{"compound": "CuAuSb2Se4", "space_group": "I-4, no. 82", "method": "HSE06 hybrid DFT", "volume [Å³ per atom]": 29}
{"compound": "Al3P2As", "space_group": "P3m1, no. 156", "system": "+0.75% [1-100] uniaxial strain", "method": "DFT (PBEsol)", "volume [Å³ per atom]": 21}
{"compound": "MoTaN", "space_group": "P4/nmm, no. 129", "experiment": "volume = 12.34 Å³/atom (diffraction)", "method": "DFT (PBEsol)", "volume [Å³ per atom]": 12}
{"compound": "Pb4SSe2Te", "space_group": "R3m, no. 160", "system": "at p = 1.5 GPa", "method": "DFT (PBEsol)", "volume [Å³ per atom]": 28}
{"compound": "Zn2RhY3", "space_group": "P4/mmm, no. 123", "method": "WC", "volume [Å³ per atom]": 21}
{"compound": "Zr4InGa", "space_group": "C2/m", "method": "HSE06 hybrid DFT", "volume [Å³ per atom]": 21}
{"compound": "ordered Zr0.5Ti0.5N", "space_group": "Pmmn, no. 59", "method": "DFT (PBEsol)", "volume [Å³ per atom]": 11}
{"compound": "Cs2SeF2Cl4", "space_group": "I4/mmm, no. 139", "system": "+0.75% [110] uniaxial strain", "method": "r2SCAN+SOC", "volume [Å³ per atom]": 29}